Computed values

Mn3SnB in Pm-3m / r²SCAN / largest local moment 3.22 μ_B / saturation magnetization 1.65 T / absolute spin polarisation at the Fermi level 24 % / lowest energy among non-FM spin configurations, referenced to FM 71 meV per magnetic atom
MnNbO4 in I41md / r2SCAN+U / largest local moment 3.42 μ_B / saturation magnetization 0.00 T / lowest energy among non-FM spin configurations, referenced to FM -15.1 meV per magnetic atom
Mn2Ni2SbAs in No. 122 / r²SCAN / largest local moment 3.78 μ_B / saturation magnetization 0.99 T / absolute spin polarisation at the Fermi level 69 % / lowest energy among non-FM spin configurations, referenced to FM 170.9 meV per magnetic atom
SnV3O9 in Cc / r2SCAN+U (remark: the magnetic order is undecided) / largest local moment 0.56 μ_B / saturation magnetization 0.06 T / lowest energy among non-FM spin configurations, referenced to FM 1 meV per magnetic atom
Fe3GaO6 in No. 33 / r2SCAN+U / largest local moment 3.89 μ_B / saturation magnetization 0.00 T / lowest energy among non-FM spin configurations, referenced to FM -197 meV per magnetic atom
Mn2HgCd in P4/mmm / r²SCAN / largest local moment 4.18 μ_B / saturation magnetization 0.00 T / absolute spin polarisation at the Fermi level 0.00 % / lowest energy among non-FM spin configurations, referenced to FM -58.4 meV per magnetic atom
Fe21Ga7O40 in P1 / r²SCAN / largest local moment 3.85 μ_B / saturation magnetization 0.98 T / absolute spin polarisation at the Fermi level 100 % / lowest energy among non-FM spin configurations, referenced to FM -182 meV per magnetic atom
CoPd17Si9 in No. 38 / r²SCAN (remark: the magnetic order is undecided) / largest local moment 1.94 μ_B / saturation magnetization 0.06 T / absolute spin polarisation at the Fermi level 4 % / lowest energy among non-FM spin configurations, referenced to FM 1 meV per magnetic atom
NbCrP3 in No. 26 / r2SCAN+rVV10 (remark: the magnetic order is undecided) / largest local moment 2.06 μ_B / saturation magnetization 0.00 T / absolute spin polarisation at the Fermi level 0.00 % / lowest energy among non-FM spin configurations, referenced to FM -1 meV per magnetic atom
CoGeS3 in No. 141 / r²SCAN / largest local moment 1.92 μ_B / saturation magnetization 0.00 T / absolute spin polarisation at the Fermi level 0.00 % / lowest energy among non-FM spin configurations, referenced to FM -186 meV per magnetic atom
MnFe3Al8 in No. 123 / r²SCAN (remark: the magnetic order is undecided) / largest local moment 2.85 μ_B / saturation magnetization 0.18 T / absolute spin polarisation at the Fermi level 53 % / lowest energy among non-FM spin configurations, referenced to FM 0.0 meV per magnetic atom
Mo3Te5 in No. 6 / r2SCAN+rVV10 / largest local moment 0.79 μ_B / saturation magnetization 0.00 T / lowest energy among non-FM spin configurations, referenced to FM -30 meV per magnetic atom
TaFeAl2 in No. 1 / r²SCAN / largest local moment 2.64 μ_B / absolute spin polarisation at the Fermi level 6 % / lowest energy among non-FM spin configurations, referenced to FM -26 meV per magnetic atom
LiCoF4 in No. 14 / r²SCAN / largest local moment 3.02 μ_B / saturation magnetization 0.00 T / lowest energy among non-FM spin configurations, referenced to FM -70 meV per magnetic atom [experiment: ordered moment 3.62 μB (for Co, 2 K, neutron powder diffraction)]
Fe3Ni in No. 123 / r²SCAN / largest local moment 3.02 μ_B / saturation magnetization 2.33 T / absolute spin polarisation at the Fermi level 51 % / lowest energy among non-FM spin configurations, referenced to FM 150 meV per magnetic atom
Mn2CuAl3 in No. 12 / r²SCAN / largest local moment 3.13 μ_B / saturation magnetization 0.00 T / absolute spin polarisation at the Fermi level 0.00 % / lowest energy among non-FM spin configurations, referenced to FM -117 meV per magnetic atom